Li$_3$Ni$_3$In$_2$ (Pn$\bar{3}$m, cubic); r²SCAN; magnetic moment: 0.00 μB/atom
Tl3TaSe4 (I-43m); Slack's formula on PBEsol's elastic constants; lattice thermal conductivity at 300 K by Slack's formula: 0.1 W/(m K)
Ba$_2$CoO$_4$ (P2$_1$/c, monoclinic); r²SCAN+U; bulk modulus: 65 GPa; shear modulus: 31 GPa; Young's modulus: 81 GPa
CsKPd (P$\bar{6}$2m, hexagonal); GGA-PBE; formation energy: 0.07 eV/atom
RbVF$_4$ (P4/mmm, tetragonal); r²SCAN+U; density: 3.61 g/cm³; energy above competing phases: 28 meV/atom
NaMn2AsSe (I4mm), transition: Néel; r²SCAN fit to orders; Curie-Weiss temperature by the fit to orders: -2426 K
CoAuSe$_2$Br$_4$ (Fdd2, orthorhombic); HSE06; calculated band gap: 1.30 eV
BaF$_2$ (P2$_1$, monoclinic); GGA-PBE; magnetic moment: 0.00 μB/atom
Lu2CdSe4 (Fd-3m); HSE06+D3; magnetic moment: 0.00 μB/atom
Rb3PSe4 (I-43m); r²SCAN+rVV10; magnetic moment: 0.00 μB/atom
MgTiBeB6 (P6mm); GGA-PBE; volume: 8.5 Å³/atom
YBe$_2$F$_7$ (Imma, orthorhombic); GGA-PBE; magnetic moment: 0.00 μB/atom
LiYSe2 (I41/amd); HSE06; calculated least direct gap: 2.41 eV
MnO (I$\bar{4}$m2, tetragonal); HSE06; volume: 13.1 Å³/atom [experiment: MnO (Fm-3m): volume = 10.97 Å³/atom (diffraction)]
NaBaAlF6 (P42/mmc); HSE06; calculated least direct gap: 9.60 eV
TlCuHfSe3 (Cmcm); r²SCAN+rVV10; shear modulus: 27 GPa; Young's modulus: 69 GPa
Sr$_2$Ge$_5$N$_8$ (P1, triclinic); r²SCAN; formation energy: -0.41 eV/atom
Mg$_3$Ag$_8$Ga$_5$ (I4/mmm, tetragonal), no spin; r²SCAN; density: 7.82 g/cm³; cohesive energy: 2.69 eV/atom; states at Fermi level: 0.23 per eV per atom
VIrSi (F$\bar{4}$3m, cubic); r²SCAN+rVV10; bulk modulus: 223 GPa
Co$_3$PdF$_{12}$ (P$\bar{1}$, triclinic); r²SCAN+U; formation energy: -1.98 eV/atom
Pb$_6$Cu$_2$Sn$_2$Se$_9$ (R$\bar{3}$m, rhombohedral); r²SCAN; density: 7.56 g/cm³; energy above competing phases: 46 meV/atom; cohesive energy: 3.35 eV/atom
Ag$_2$BiTeI$_3$ (Pm, monoclinic); r²SCAN+D4; formation energy: -0.33 eV/atom
PrMgPb$_6$ (Fm$\bar{3}$m, cubic); r²SCAN+rVV10 (remark: 4f moments left out); magnetic moment: 0.00 μB/atom
RbNiF$_4$ (P$\bar{1}$, triclinic); GGA-PBE; largest atomic moment: 0.86 μB; magnetisation: 0.02 T; size of the spin polarisation at Fermi level: 12 %; lead of parallel spins over the best other order: -2 meV per magnetic atom